Simulation summary

When LiTaO₃ in Cmcm, #63 is calculated with GGA-PBEsol, the volume is 14.0 Å³/atom. As measured, LiTaO3 (R3c) has a volume of 10.57 Å³/atom (293 K, diffraction). When HfZrCl8 in P2 is calculated with PET-OMat-S+D3(BJ) (machine-learned potential), the formation energy is -2.13 eV/atom. When IrNiGe in P6₃/mmc, #194 is calculated with GGA-PBE, the density of states within about 0.2 eV of the Fermi level is 0.612 states/eV per atom. When γ-TiCu in P4/nmm, #129 (uniaxial strain ∥ [110]: +1.5%, transverse dimensions constant) is calculated with GGA-PBEsol, the density of states within about 0.2 eV of the Fermi level is 0.608 states/eV per atom, the mean Fermi velocity is 3.851 10⁵ m/s and the energy relative to the unstrained cell is 1.774 meV/atom.